Calculated properties

compound, symmetry, case, functional, remark, result, expt.
chromium platinum phosphide CrPt₅P, P4/mmm, spins alternating (110) planes, r2SCAN-L, -, magnetic moment 0.00 μ_B/atom, -
Cl1 Cs1 F1, I4/mmm, -, PBEsol, -, lowest q = 0 optical phonon frequency ν_opt (minus sign if imaginary) 35.87 1/cm; ε_∞ (isotropic average) 2.812; long-wavelength refractive index n_∞ averaged over polarisation directions 1.677; refractive index difference n_e − n_o 0.426, -
CoInSn, F-43m, -, LDA, -, calculated bandgap energy 0.00 eV, -
cesium lanthanum cadmium selenide CsLaCdSe₃, Cmcm, -, PET-OMat-S (machine-learned potential), -, atomic volume 35.5 Å^3/atom, -
intermetallic Fe₃Ir₅CoNi, Pm, -, PET-OMat-S (machine-learned potential), -, atomic volume 12.9 Å^3/atom, -
orthorhombic perovskite cadmium titanium oxide, Pnma, -1.6% uniaxial strain along [001], r²SCAN, -, a 5.472 Å; cell length b 7.669 Å; lattice constant c 5.237 Å; crystal density 6.294 g cm⁻³; mean nearest-neighbor separation 2.022 Å; smallest first-neighbour distance of titanium 1.961 Å, "CdTiO3 (Pnma): a = 5.422, b = 7.62, c = 5.307 Å (295 K, neutron powder diffraction, on the paper's own axes); unstrained CdTiO3 (orthorhombic, Pnma): density = 6.5 g/cm³ (298 K)"
Ag3 As2 O8 Sc1, C2/m, "+2.4% biaxial strain in the (100) plane, other dimensions held", HSE06, -, CBM effective mass 0.39 mₑ, -
rubidium iron bromide Rb₂FeBr₅, I4mm, -, PET-OMat-S (machine-learned potential), not the ground state, formation energy from the elements -1.27 eV/atom, -
V3S2Se4, P3m1, on the lattice of Mo3S2Se4, r2SCAN+D3(BJ), -, magnetic moment 0.33 μ_B/atom, -
hcp elemental iron, -, +3.6% shear strain between [11-20] and [1-100], PBEsol, -, electronic density of states near the Fermi level (within about 0.2 eV) 1.195 states/eV per atom; Fermi velocity averaged over the Fermi surface 3.651 10⁵ m/s; E_strain 8.202 meV atom⁻¹; shearing stress 7.282 GPa, -
intermetallic MnCu₂Ga, Fm3̄m, started as I4/mmm, r2SCAN-L, -, electronic density of states near the Fermi level (within about 0.2 eV) 0.322 states/eV per atom; Fermi velocity averaged over the Fermi surface 7.816 10⁵ m/s; spin polarization near E_F -2.79 %; maximum local spin moment 3.666 Bohr magnetons; total energy with respect to the Fm3̄m structure 1.42 meV atom⁻¹, -
magnesium zinc oxide MgZn₇O₈, Cm, +0.8% biaxial strain in the (100) plane, HSE06@PBE, -, calculated bandgap energy 2.82 eV, -
rubidium lead hafnium selenide Rb₂PbHfSe₄, P1̄, P-1 order, B3PW91, doubtful: it includes the strain energy of another functional's geometry, energy relative to the P2/m ordering -24.70 meV atom⁻¹, -
S1 Se6 Sn4 Te1, P3m1, "+4.5% uniaxial strain along [11-20], other dimensions held", r2SCAN+D3(BJ), -, calculated bandgap energy 0.00 eV, -
BaYLiS3, P21/m, -, MACE-MPA-0 (machine-learned potential), -, formation energy from the elements -1.94 eV/atom, -
Ba2 Ca1 O1 P2 Sr1, Cmme, -, MS-PBEl, -, atomic volume 27.8 Å^3/atom, -